Calculated properties

Crystal, Space group, System, lab value, Functional, Remark, Result
plumboselite (Pb3SeO5), Cmc21, "Te substitutional on Se, 1/4 substitution", -, MACE-MPA-0 (machine-learned potential), doubtful: it includes the strain energy of another functional's geometry, substitutional energy -0.49 eV
GaIrRuCr, F-43m, -, -, r²SCAN, not the ground state, theoretical energy gap 0.00 eV
Pd3In2Sb, Cmcm, -, -, SOGGA, -, mean density of states in a window of roughly ±0.4 eV centred on EF 0.440 states/eV per atom
InNi4Ca2Sb3, P-4m2, "neutral missing Ca atom, 30-atom host supercell", -, PBEsol, -, mean density of states in a window of roughly ±0.4 eV centred on EF 0.582 states/eV per atom
Al3Pd2Ce, P6/mmm, -, "ordered moment 0.38 μB (for Ce, neutron diffraction)", PBEsol, -, spin polarization near the Fermi level 24.49 %; maximum site-projected spin moment 0.296 μB
Zn10STe9, Cm, -, -, PBEsol, -, Voigt–Reuss–Hill shear modulus 24.70 GPa; E_Hill 63.95 GPa; Poisson's ratio (Voigt–Reuss–Hill average) 0.295
ZrCu3NaTeSeS2, Cm, -, -, SevenNet-l3i5 (machine-learned potential), -, formation energy -0.71 eV/atom
A-site-ordered perovskite Al4Mn3YO12, -, "Ge substitutional on Mn, 1/6 substitution", -, r²SCAN, not the ground state, total magnetization of the cell 21 μB; maximum site-projected spin moment 4.492 μB
La2Zn2In3, P21/m, "Al substituting for Zn, 1 in 8", -, PBEsol, -, mean density of states in a window of roughly ±0.4 eV centred on EF 0.470 states/eV per atom
Ga4InP5, R3m, -, -, r²SCAN, -, conduction-band effective mass 0.21 m₀
CoNiCu2, P3m1, "neutral Ni vacancy, 36-atom cell", -, r²SCAN+rVV10, doubtful, total magnetization of the cell 22.07 μB
Ni4Co4Mn, I4/mmm, -, -, HSE12, -, net magnetic moment μ 1.72 μB/atom
Sc4Sb3Te, Cmmm, -, -, PBEsol, -, formation energy -1.05 eV/atom
tricalcium aluminate, I4/mmm, "S substitutional on O (next to 1 Al), 1/30 substitution", -, PBEsol+D3, -, theoretical largest energy gap near the Fermi level 2.490 eV; theoretical gap between the highest occupied and lowest unoccupied levels 2.490 eV
NiY5Te4, I4/m, -, -, r²SCAN, -, lattice constant a 9.654 Å; unit cell dimension c 6.107 Å; D_calc 5.915 g/cm^3; average nearest-neighbor distance 2.861 Å; mean separation ⟨d⟩ between nickel and its 4 closest neighbors 2.637 Å
AlZnRhIr (110), F-43m, t_film = 10.5 Å, -, r²SCAN, -, average nearest-neighbor distance 2.552 Å; geometric slab thickness excluding atomic radii 8.731 Å; minimum nearest-neighbour distance 2.506 Å
Ag4Pd3 (010), Immm, t_film = 5.9 Å, -, HSE06, -, work function 4.55 eV
CuPdSrGe2, I-4m2, -, -, PET-OMAD-S (machine-learned potential), without LO-TO splitting, highest-frequency Γ mode without LO–TO splitting 214 cm^-1
Al2TaTi3N2, P3m1, -, -, r²SCAN, -, mean density of states in a window of roughly ±0.4 eV centred on EF 0.403 states/eV per atom
InGaNAs, P3m1, "(11-20) surface, 7.5 Å film", -, PBEsol, -, ionization energy 5.10 eV
BiNa3O4, I4/mmm, -, -, HSE06, -, median optical transition energy 6.820 eV
orthorhombic CaHfO3, Pnma, "neutral Hf vacancy, 40-atom cell", -, HSE06, -, theoretical largest energy gap near the Fermi level 3.808 eV; theoretical gap between the highest occupied and lowest unoccupied levels 0.708 eV; total magnetization of the cell 4 μB; maximum site-projected spin moment 0.763 μB
TiCu4Te4, I-42m, -, -, optB88-vdW, -, formation energy -0.28 eV/atom
Ru2Y4Mg3 (110), P2/m, t_film = 6.8 Å, -, AM05, -, work function 2.28 eV